Calculated properties

The (100) face of tetragonal ZrO2 (7.2 Å slab) was studied in PBE, where its E_vac − E_CBM equals 2.57 eV. Experiment gives ZrO2 (phase not stated) an electron affinity of 2.4 eV.
A two-dimensional structure of Ge2Sb2Se5 (P-3m1) (2-layer slab) was studied in HSE06@PBE, where its E_vac − E_CBM equals 4.55 eV.
The (11-20) surface of 9R-ZnS (R3m) (3.8 Å film) was studied in HSE06, where its E_vac − E_CBM equals 2.69 eV. Measurements on ZnS (phase not stated) find an electron affinity of 3.9 eV (300 K).
Within SCAN, the (010) face of orthorhombic MgSiN2 (Pna21) (16.2 Å slab) is found to have an E_vac − E_CBM of 2.27 eV.
The (100) face of HInO2 (Pmn21) (5.0 Å slab) was studied in r²SCAN, where its E_vac − E_CBM equals 4.36 eV.
Within PBEsol, the (100) face of ordered Ga0.6Al0.4P0.6As0.4 (Imm2) (3.9 Å slab) is found to have an E_vac − E_CBM of 3.77 eV.
Within PBE0@PBE, the (100) face of CsCNS (Pnma) (11.9 Å slab) is found to have an E_vac − E_CBM of 0.74 eV.
The (11-20) face of CsLuS2 (R-3m) (7.9 Å slab) was studied in optB86b-vdW, where its E_vac − E_CBM equals 2.07 eV.
The (10-10) face of wurtzite GaN (8.3 Å slab) was studied in PBE, where its E_vac − E_CBM equals 3.82 eV. Experimentally, it has an electron affinity of 4.06 eV ((10-10) face, scanning tunnelling spectroscopy in vacuum).
The (100) face of beta-GaAlO3 (17.7 Å slab) was studied in WC, where its E_vac − E_CBM equals 4.18 eV.
Within r2SCAN+D4, a two-dimensional structure of CdInAlS4 (remark: doubtful) is found to have an E_vac − E_CBM of 4.07 eV.
Within PBEsol, the (11-20) face of ordered YSc0.5Ga0.5N2 (R3m) (4.9 Å slab) is found to have an E_vac − E_CBM of 2.99 eV.
Within HSE06@PBE, the (010) face of SnSi2Ge3 (Imm2) (12.1 Å film with H-terminated surfaces) is found to have an E_vac − E_CBM of 3.31 eV.
The (11-20) face of ZnInAlO4 (R3m) (4.9 Å slab) was studied in WC, where its E_vac − E_CBM equals 4.42 eV.
The (010) face of Ga2AlAsSb2 (Imm2) (8.5 Å slab) was studied in HSE06, where its E_vac − E_CBM equals 3.78 eV.
Within HSE06@PBE, the (10-10) face of 4H-SiC (10.7 Å film with H-terminated surfaces) is found to have an E_vac − E_CBM of 2.03 eV.
Within r²SCAN, a sheet of Bi2SSeTe (R3m) (2 layers) (remark: doubtful) is found to have an E_vac − E_CBM of 5.33 eV.
The (110) surface of chalcopyrite CuInSe2 (I-42d) (6.2 Å film) was studied in PBEsol+D3(BJ), where its E_vac − E_CBM equals 4.43 eV. When CuInSe2 (chalcopyrite, I-42d) is measured, the electron affinity is 4.26 eV.
A two-dimensional structure of Sb2Se2Te (R-3m) (2-layer slab) was studied in r2SCAN+D4, where its E_vac − E_CBM equals 4.56 eV.
Within LDA, the (0001) face of alpha-quartz SiO2 (9.1 Å slab) is found to have an E_vac − E_CBM of 4.93 eV. Experimentally, SiO2 (amorphous) has an electron affinity of 0.9 eV (298 K).
The (11-20) surface of GaAlN2 (P3m1) (7.9 Å film) was studied in PBE, where its E_vac − E_CBM equals 3.63 eV.
Within PBE+D4, the (11-20) face of MgHg2S2Se (P3m1) (4.3 Å slab) is found to have an E_vac − E_CBM of 3.87 eV.
Within PBE, the (10-10) face of ordered Sn0.25Si0.25Ge0.5 (P63mc) (10.7 Å film with H-terminated surfaces) is found to have an E_vac − E_CBM of 3.92 eV.
A two-dimensional structure of ordered NaIn0.5Ga1.5O3 was studied in PBEsol (remark: doubtful), where its E_vac − E_CBM equals 3.58 eV.
Within HSE06, a sheet of GeSb2Te4 (R3m) (2 layers) (remark: doubtful) is found to have an E_vac − E_CBM of 4.15 eV.
Within PBEsol, the (001) face of ordered Hf0.5Zr0.5O2 (P21) (5.2 Å slab) is found to have an E_vac − E_CBM of 1.60 eV.
Within PBE, the (010) face of AlH3 (Pnnm) (3.7 Å slab) is found to have an E_vac − E_CBM of 2.94 eV.
Within PBE+D3(BJ), a two-dimensional structure of BiSbS2I2 (Pmc21) (1L) is found to have an E_vac − E_CBM of 4.45 eV.
Within PBE, a (110) surface slab of K2SiF6 (slab thickness of about 12 Å) is found to have an E_vac − E_CBM of 1.57 eV.
A two-dimensional structure of WSeS (P-3m1) (2-layer slab) was studied in PBE+D3(BJ), where its E_vac − E_CBM equals 4.25 eV.
Within HSE06, the (010) surface of Ga3P2Sb (Imm2) (18.2 Å film) is found to have an E_vac − E_CBM of 3.77 eV.
Within PBE, the (11-20) face of CdSnS3 (R-3) (13.2 Å slab) is found to have an E_vac − E_CBM of 5.54 eV.